Computed values

1. Al5 Ga1 N6 (P31m), neutral N self-interstitial (N_i), calculated in a cell of 36 atoms: PBE+D3(BJ) net spin magnetization integrated over the cell 1 Bohr magnetons, maximum local spin moment 0.293 Bohr magnetons
2. ordered Hf0.5Zr0.5N (10-10) surface (R-3m), 3.7 Å thick film: PBEsol surface energy 2.9 J m-2
3. Ag4 Li1 Mg3 (Im-3m), Mn at the Li position (MnLi), on 1 of 4 sublattice sites: PBE density of states within about 0.4 eV of the Fermi energy 0.358 states/eV per atom, spin polarisation near the Fermi level -17.32 %, net spin magnetization integrated over the cell 4.036 Bohr magnetons, maximum local spin moment 4.003 Bohr magnetons
4. As3 B1 Ga2 (11-20) surface (P3m1), 5.8 Å thick film: r2SCAN E_vac − E_CBM 5.0 eV
5. B4 Fe3 Ni1 (Pmn2_1): PBEsol lattice constant a 2.945 Å, cell length b 10.61 Å, c lattice constant 3.949 Å, ρ_calc 7.253 g/cm3, average nearest-neighbor distance ⟨d_NN⟩ 1.947 Å, average nearest-neighbor distance around Ni (CN = 7) 2.125 Å
6. ordered Ge0.5Si0.5O2 (110) surface (C222_1), 5.1 Å thick film: PBE average nearest-neighbor distance ⟨d_NN⟩ 1.669 Å, height difference between the highest and lowest nuclei in the film 2.392 Å, minimum nearest-neighbour distance 1.634 Å
7. Zn2HfSnO6 (P21/c), (010) surface, 5.4 Å film: PBEsol ionisation energy 6.3 eV
8. LiNi2Sn (Fm-3m), (110) surface, 8.5 Å film: PET-OMat-S (machine-learned potential) surface energy 1.0 J m-2
9. L10 NiZn (110) surface (P4/mmm), 5.8 Å thick film: PBE average nearest-neighbor distance ⟨d_NN⟩ 2.473 Å, height difference between the highest and lowest nuclei in the film 4.012 Å, minimum nearest-neighbour distance 2.417 Å
10. Al1 As3 Ga1 In1 (Pmm2), neutral Ga vacancy (VGa), 24-atom cell, μ_i = μ_i(pure element): revPBE (remark: doubtful: it includes the strain energy of another functional's geometry) ΔE_f 2.4 eV
11. orthorhombic platinum silicide (100) surface (Pnma), 8.5 Å thick film: PBE density of states within about 0.2 eV of the Fermi energy 0.331 states/eV per atom
12. WMo (Cmmm), (100) surface, 7.9 Å film: PET-OMat-S (machine-learned potential) surface energy 3.6 J m-2
13. 2H-SiC (P63mc), (10-10) surface, 10.6 Å film, hydrogen-capped: HSE06@PBE theoretical lowest direct bandgap 4.115 eV [experiment: bulk SiC (cubic, F-43m): smallest direct gap = 6.0 eV (300 K)]
14. Ca1 Si1 Sr1 (001) surface (Pnma), 9.1 Å thick film: PBE E_vac − E_CBM 2.2 eV
15. Sb2Te3 (antimony(III) telluride) (R-3m): PET-MAD-S 1.6+D3(BJ) (machine-learned potential) mean atomic volume 33 Å3/atom [experiment: volume = 31.24 Å³/atom (diffraction)]
16. Au3 Ga2 In1 Sb2 (Pmm2): PBEsol (remark: doubtful: it includes the strain energy of another functional's geometry) alloy formation enthalpy from the Pmm2 parent compounds Au3In3Sb2 and Au3Ga3Sb2 5.868 meV per atom
17. Co2 F8 Mn1 Zn1 (Pm): PBEsol maximum local spin moment 4.488 Bohr magnetons
18. Li2BaSi (Pmmn): PBE lattice constant a 4.667 Å, cell length b 6.679 Å, c lattice constant 6.391 Å, ρ_calc 2.989 g/cm3, average nearest-neighbor distance ⟨d_NN⟩ 2.870 Å, minimum nearest-neighbour distance 2.674 Å [experiment: a = 6.74, b = 4.682, c = 6.265 Å (295 K, X-ray diffraction, on the paper's own axes), density = 2.99 g/cm³ (X-ray density)]
19. rocksalt hafnium mononitride: r2SCAN ν_H 0.258, speed of sound (longitudinal, polycrystalline) 6.097 km/s, isotropic aggregate V_S 3.484 km/s, Debye temperature (elastic) 510.9 K [experiment: Poisson's ratio = 0.28 (sound velocity), Debye temperature = 421 K (B1, calorimetric, computed per mole of metal atoms only, low-temperature specific heat)]
20. YCl (yttrium monochloride) (R-3m), isolated sheet, 2-layer: r2SCAN+rVV10 density of states within about 0.2 eV of the Fermi energy 1.803 states/eV per atom
21. ScBiSSeTe, neutral Se-on-S antisite (next to 2 Bi and 4 Sc) in a sheet, 20-atom cell, from the pure elements: LDA ΔE_f 0.4 eV
22. Bi2 Br1 Cd2 I1 S4 (Cm): r2SCAN average nearest-neighbor distance around Br (CN = 2) 2.758 Å, average nearest-neighbor distance around I (CN = 2) 2.955 Å
23. PdNi3 (Pmmn): LDA density of states within about 0.2 eV of the Fermi energy 1.939 states/eV per atom, spin polarisation near the Fermi level -82.28 %, maximum local spin moment 0.677 Bohr magnetons
24. Cd1 Se1 Te1 Zn1 (11-20) surface (P3m1), 8.5 Å thick film: PBEsol ionisation energy 5.5 eV